First-principles data

| Crystal | Symmetry | Theory | ΔH_f [eV per atom] | measured |
|---|---|---|---|---|
| 9R-BaRuO3 | R-3m | r2SCANh | -2.0 | - |
| Tl2TeBr6 | P4/mnc | r2SCAN | -0.7 | - |
| RuSe2 | Pa-3 | BLYP | -0.3 | formation enthalpy -170.55 kJ/mol, or -0.5892 eV/atom |
| pyrite-type MnTe2 | - | PBEsol | -0.1 | formation enthalpy -125.6 kJ/mol |
| pyrite-type RuS2 | - | RPBE | -0.4 | formation enthalpy -206 kJ/mol (298 K) |
| CeSn3 | Pm-3m | vdW-DF3-opt2 | -0.6 | formation enthalpy -49.08 kcal/mol (AuCu3 type, 298 K, DTA) |
| defect chalcopyrite ZnGa2S4 | I-4 | PBE | -0.7 | - |
| Y3Fe5O12 | Ia-3d | PBEsol | -2.2 | formation enthalpy -2.58 eV/atom (cubic garnet, powder, 298 K, oxide melt drop solution calorimetry) |
| LiNb3O8 | P21/c | BLYP | -2.8 | - |
| sylvanite AgAuTe4 | - | r2SCAN+D4 | -0.1 | - |
| LaIn3 | Pm-3m | revPBE | -0.5 | formation enthalpy -49.94 kcal/mol (AuCu3 type, 298 K, DTA) |
| Ba2EuSbO6 | Fm-3m | HSEsol | -2.7 | - |